compound	space group	case	lab value	functional	remark	result
rhombohedral tungsten(IV) sulfide	-	under biaxial strain of -1% in the (101̄0) plane	-	GFN1-xTB (tight binding)	-	E(ε) − E(0) 1.634 meV/atom; ⟨σ∥⟩ (tension positive) -1.599 GPa
La₂FeAlO₆	P4/mmm, No. 123	pressurized to 6 GPa	-	WC	doubtful	maximum local spin moment 2.187 μB
RuNbN₂	P4/mmm, No. 123	pressurized to 3 GPa	-	PBE	-	lowest ω_opt(Γ) (< 0 if imaginary) -246.6 cm-1
Ba₃TiV₂O₉	P3̄m1, No. 164	-	-	PBE+U	-	ΔEf -3.09 eV/atom
GaScO₃	C2/m, No. 12	constrained to the GaAlO₃ lattice	-	PBEsol	-	me* 0.49 mₑ
BiSbS₃	Immm, No. 71	-	-	PBE	-	mean atomic volume 25.7 A^3/atom
ordered SrZr₀.₅Ti₀.₅O₃	P4/mcc, No. 124	under biaxial strain of +3% in the (001) plane	-	PBEsol	-	lattice constant a 5.774 Å; lattice parameter c 8.013 Å; mass per unit volume 5.102 g/cm³; mean distance to the closest neighbouring atom 2.133 Å; distance from strontium to the closest atom in its first coordination shell 2.659 Å; maximum first-shell Sr–neighbour separation r_max 3.077 Å
beta′-AgZn	-	[110] axis strained uniaxially by +0.75%	unstrained AgZn (Pm-3m): volume = 15.72 Å³/atom (diffraction)	PBEsol	doubtful: the k-mesh, or the interpolation on it, may be too coarse	mean atomic volume 15.1 A^3/atom
CaSnF₄	R3̄m, No. 166	-	-	SevenNet-l3i5 (machine-learned potential)	-	ΔEf -3.10 eV/atom
ordered MoSSe₀.₂₅Te₀.₇₅	Cm, No. 8	under biaxial strain of +0.8% in the (100) plane	-	PBE+D3(BJ)	-	mean atomic volume 20.4 A^3/atom
NbSnC2	P-4m2	-	-	LDA	-	DOS(EF) 0.547 states/eV per atom; mean Fermi velocity ⟨vF⟩ 4.097 10⁵ m/s
NiAs-type MoN	P63/mmc	-	MoN (phase not stated): formation enthalpy = -17 kcal/mol	SevenNet-l3i5 (machine-learned potential)	-	ΔEf -0.43 eV/atom
ordered Ta₀.₅Nb₀.₅C	R3̄m, No. 166	-1.5% biaxial strain in (0001), no Poisson relaxation	-	LDA	doubtful	E(ε) − E(0) 12.88 meV/atom
SrAgSF	P4/nmm	-	-	SevenNet-0 (machine-learned potential)	-	ΔEf -2.02 eV/atom
ordered Mg₀.₂₅Cd₀.₇₅O	P3m1, No. 156	[0001] axis strained uniaxially by +0.5%	-	LDA	-	lattice constant a 3.457 Å; lattice parameter c 11.38 Å; mass per unit volume 6.003 g/cm³; mean distance to the closest neighbouring atom 2.087 Å; distance from cadmium to the closest atom in its first coordination shell 2.153 Å; maximum first-shell Cd–neighbour separation r_max 2.181 Å
orthorhombic magnesium silicon nitride	-	under biaxial strain of +1% in the (010) plane	-	PBEsol	-	maximum first-shell Mg–neighbour separation r_max 2.134 Å; lattice strain Δd/d0 of the (010) planes -0.840 %
ordered Mg₀.₇₅Cd₀.₂₅O	Pm3̄m, No. 221	pressurized to 3 GPa	-	HSE06@PBE	-	calculated minimum direct band gap 4.942 eV
indium(II) sulfide	-	free-standing 2D crystal	-	LDA	without LO-TO splitting	maximum zone-center phonon frequency (no LO-TO splitting) 297 cm-1
MoCrAs₄	P2, No. 3	-	-	PBEsol	-	ΔEf -0.06 eV/atom
InGa₅N₅Sb	P3m1, No. 156	-	-	r²SCAN	-	average DOS within approximately ±0.4 eV of the Fermi level 0.095 states/eV per atom
calcium subnitride	R3̄m, No. 166	pressurized to 3 GPa	Ca2N (R-3m) at ambient pressure: volume = 24.02 Å³/atom (298 K, diffraction)	MS2	-	mean atomic volume 22.4 A^3/atom
ordered Sn₀.₃₇₅Si₀.₆₂₅	Pm, No. 6	constrained to the Ge₃Si₅ lattice	-	PBE	-	mean distance to the closest neighbouring atom 2.445 Å; mean distance d_avg of the 4 nearest atoms from the Sn site 2.784 Å
TiNbCuAl₅	P4/mmm, No. 123	under biaxial strain of -2% in the (001) plane	-	PBEsol	-	mean atomic volume 14.9 A^3/atom
Li3SbS4	I-43m	-	-	r²SCAN	doubtful	me* 1.22 mₑ
PtIrSi	F4̄3m, No. 216	-	-	PBEsol	-	mass per unit volume 15.51 g/cm³; mean distance to the closest neighbouring atom 2.436 Å; lattice constant a 5.625 Å; mean distance d_avg of the 4 nearest atoms from the Ir site 2.436 Å
ZrSi₃C₂Ge₂	P3m1, No. 156	-	-	PBEsol	-	lattice constant a 3.116 Å; lattice parameter c 14.00 Å; mass per unit volume 4.863 g/cm³; mean distance to the closest neighbouring atom 2.128 Å; distance from zirconium to the closest atom in its first coordination shell 2.671 Å; maximum first-shell Zr–neighbour separation r_max 3.116 Å
TiCo₂Al₂	I4/mmm, No. 139	under biaxial strain of -1% in the (001) plane	-	PBE	-	net magnetic moment μ 0.52 μ_B/atom
Ga4P2AsSb	R3m	on the lattice of In4P2AsSb	-	PBE	-	G_VRH 24.08 GPa; VRH Young's modulus 48.16 GPa; c11 48.67 GPa; c12 2.81 GPa; c13 -1.66 GPa; c33 48.29 GPa
Zn₂NI	P3m1, No. 156	-	-	vdW-DF-cx	without LO-TO splitting	maximum zone-center phonon frequency (no LO-TO splitting) 578 cm-1
Li2AgPd	Fm-3m	-	-	RPBE	-	mean atomic volume 15.2 A^3/atom
YSc₃Al₃N₇	R3m, No. 160	-	-	PBEsol	-	lattice constant a 3.091 Å; lattice parameter c 52.75 Å; mass per unit volume 4.598 g/cm³; mean distance to the closest neighbouring atom 2.159 Å; distance from aluminum to the closest atom in its first coordination shell 2.102 Å; maximum first-shell Al–neighbour separation r_max 2.128 Å
K2PtCl6-type rubidium hexachlorohafnate	-	-	-	PET-OMat-S (machine-learned potential)	without LO-TO splitting	maximum zone-center phonon frequency (no LO-TO splitting) 321 cm-1